Calculated properties

crystal & space group & case & functional & remark & result & lab value \\
\hline
La$_{8}$Ag$_{2}$Al & C2/m & (110) face, film thickness 9.8 Å & r2SCAN+SOC & - & density of electronic states g(E) within roughly 0.2 eV on either side of the Fermi level 1.235 states/eV per atom & - \\
post-perovskite magnesium metagermanate & - & - & rigid-ion Morse (force field) & - & volume per atom 9.4 Å^3/atom & MgGeO3 (C2/c): volume = 10.88 Å³/atom (293 K, diffraction) \\
hexagonal diamond elemental silicon & - & (10-11) face, slab thickness 13.2 Å, H-passivated & r²SCAN & - & E$_{vac}$ − E$_{CBM}$ 3.74 eV & - \\
Fe6Co5Ni & P-3m1 & (10-10) surface, 6.9 Å film & GGA-PBEsol & - & density of electronic states g(E) within roughly 0.2 eV on either side of the Fermi level 0.798 states/eV per atom; DOS spin polarization near E$_{F}$ -59.57 % & - \\
Zr$_{4}$Ti$_{3}$N$_{7}$ & P-1 & Fe$_\text{Ti}$ (site 2 of 2), 1 of 6 replaced & HSE06 & - & density of electronic states g(E) within roughly 0.4 eV on either side of the Fermi level 0.268 states/eV per atom; DOS spin polarization near E$_{F}$ -5.59 %; net spin magnetic moment per cell 3.343 μB; largest atomic spin magnetic moment 3.462 μB & - \\
HfGaS & P4/nmm & neutral v$_\text{Hf}$, relative to the pure elements, supercell of 24 atoms & BEEF-vdW & doubtful: it includes the strain energy of another functional's geometry & formation energy 3.32 eV & - \\
MnCo4Ni4 & I4/mmm & - & GGA-PBEsol & - & C$_{13}$ 176.6 GPa; C$_{33}$ 278.8 GPa; C$_{44}$ 156.7 GPa; largest atomic spin magnetic moment 2.889 μB; isotropic Poisson ratio (VRH) 0.296; aggregate compressional wave velocity V$_{P}$ 6.147 km s⁻¹ & - \\
chromium diphosphide (CrP$_{2}$) & C2/m & (100) face, film thickness 3.5 Å & r2SCAN+rVV10 & - & density of electronic states g(E) within roughly 0.2 eV on either side of the Fermi level 0.648 states/eV per atom & - \\